Simulation summary

When the CsCl-type AgSc (110) surface (12.2 Å thick) is calculated with rev-vdW-DF2, the calculated VBM–CBM gap is 0.00 eV. We ran r2SCAN meta-GGA on monoclinic PbSnSi$_{2}$Ge$_{4}$ (space group Cm) and found that its calculated VBM–CBM gap is 0.00 eV. We ran r2SCAN meta-GGA on the tetragonal Pt$_{2}$ThSi$_{2}$ (100) surface (space group P4/nmm) (4.3 Å thick) and found that its calculated VBM–CBM gap is 0.00 eV. When a sheet of trigonal PtPBr (space group P3m1) (1 monolayer) is calculated with PBE+D3(BJ), the calculated VBM–CBM gap is 1.42 eV. We ran HSE06@PBE on the trigonal HgCd$_{2}$S$_{2}$Se (11$\bar{2}$0) surface (space group P3m1) (4.3 Å thick) and found that its calculated VBM–CBM gap is 2.52 eV. We ran PBE0@PBE on rhombohedral AlInO$_{3}$ (space group R32) and found that its calculated VBM–CBM gap is 4.63 eV. When a sheet of HgGeBr$_{6}$ is calculated with r2SCAN meta-GGA, the calculated VBM–CBM gap is 1.79 eV. When a sheet of β-GaSe (space group P63/mmc) (3 layers) is calculated with PBEsol+D3, the calculated VBM–CBM gap is 1.29 eV. Experimentally, GaSe (P63/mmc) has a band gap of 3.5 eV (film, doped, 1 layer, 77 K, scanning tunnelling spectroscopy). When Ge3C (space group P63mc) is calculated with DFT-LDA, the calculated VBM–CBM gap is 0.00 eV. We ran PBE0@PBE on a sheet of monoclinic SnPb$_{3}$O$_{4}$ (space group Pm) (1 monolayer) and found that its calculated VBM–CBM gap is 3.93 eV. When the rhombohedral AlGaSb$_{2}$ (11$\bar{2}$0) surface (space group R3m) (6.5 Å thick) is calculated with revPBE+D3(BJ), the calculated VBM–CBM gap is 0.00 eV. We ran GGA-PBE on β-FeB (space group Pnma) and found that its calculated VBM–CBM gap is 0.00 eV. In experiments on FeB (Pnma), the band gap is 0 eV (a metal, no gap). We ran HSE06+D3(BJ) on the orthorhombic ZnCd$_{4}$S$_{3}$Se$_{2}$ (100) surface (space group Imm2) (8.2 Å thick) and found that its calculated VBM–CBM gap is 2.68 eV. We ran mBJ on monoclinic NbTaLiNaO$_{6}$ (space group C2) and found that its calculated VBM–CBM gap is 4.74 eV. When a sheet of rhombohedral SnCdS$_{2}$ (space group R3m) (2L) is calculated with PBE+D3, the calculated VBM–CBM gap is 0.43 eV. We ran r2SCAN meta-GGA on the orthorhombic GeZrO$_{4}$ (010) surface (space group Cmmm) (6.7 Å thick) and found that its calculated VBM–CBM gap is 2.37 eV. When the (10-10) surface of wurtzite MgTe (space group P63mc) (16.0 Å film) is calculated with HSE06@PBE, the calculated VBM–CBM gap is 3.16 eV. In experiments on bulk MgTe (β, wurtzite, P63mc), the band gap is 3.49 eV (direct). When a sheet of γ-InSe (space group R3m) (2 layers) is calculated with DFT-LDA, the calculated VBM–CBM gap is 0.85 eV. Measurements on InSe (R3m) find a band gap of 1.39 eV (nanostructure, 7 layers, 300 K, Photoluminescence). When a sheet of monoclinic Bi$_{4}$Sb$_{2}$Te$_{9}$ (space group Cm) (1 monolayer) is calculated with PBE+D3(BJ), the calculated VBM–CBM gap is 0.86 eV. We ran AM05 on the (110) surface of WMoSi4 (space group C2/m) (8.9 Å film) and found that its calculated VBM–CBM gap is 0.00 eV. When a (11-20) film of As (film thickness ~10 Å) is calculated with HSE06 hybrid DFT, the calculated VBM–CBM gap is 0.00 eV. We ran HSE06 hybrid DFT on the rocksalt CaS (001) surface (space group Fm$\bar{3}$m) (11.3 Å thick) and found that its calculated VBM–CBM gap is 3.51 eV. In experiments on bulk CaS (NaCl type, Fm-3m), the band gap is 4.43 eV (single crystal, 2 K, indirect, X conduction band to Γ valence band). When the trigonal Zn$_{2}$MgS$_{2}$Se (11$\bar{2}$0) surface (space group P3m1) (4.0 Å thick) is calculated with HSE06@PBE, the calculated VBM–CBM gap is 3.79 eV. We ran WC on cubic Co$_{3}$VN (space group Pm$\bar{3}$m) and found that its calculated VBM–CBM gap is 0.00 eV. We ran DFT-LDA on trigonal ZnCdSrAs$_{2}$ (space group P3m1) (remark: doubtful: the gap is so narrow that the bands may be crossed or inverted) and found that its calculated VBM–CBM gap is 0.07 eV. We ran PBE0@PBE on the (110) surface of MgO (space group Fm-3m) (6.0 Å film) and found that its calculated VBM–CBM gap is 4.28 eV. Experiment gives bulk MgO (rock-salt, Fm-3m) a band gap of 7.8 eV (approximate). When monoclinic TiZrSi$_{4}$ (space group P2$_{1}$/m) is calculated with GGA-PBEsol, the calculated VBM–CBM gap is 0.00 eV. When the gamma-SnF$_{2}$ (001) surface (6.2 Å thick) is calculated with HSE06 hybrid DFT (remark: doubtful: the step to a band edge, which was taken from another method's bands, may not hold here), the calculated VBM–CBM gap is 4.01 eV. We ran PBE+D3(BJ) on the CuPt-ordered AlInP$_{2}$ (11$\bar{2}$0) surface (8.0 Å thick) and found that its calculated VBM–CBM gap is 1.47 eV. When Al0.5In0.5P (alloy, F-43m) is measured, the smallest direct gap is 2.69 eV (film, 5 K). When In₂GaAlAs₄(010) surface (space group Cm, #8) (t_film = 8.4 Å) is calculated with GGA-PBE, the calculated VBM–CBM gap is 1.08 eV. We ran HSE06@PBE on K4SeTe (space group R-3m) and found that its calculated VBM–CBM gap is 2.80 eV. When the (11-20) surface of GeSi3 (space group P3m1) (7.7 Å film, hydrogen-capped) is calculated with HSE06 hybrid DFT, the calculated VBM–CBM gap is 2.34 eV.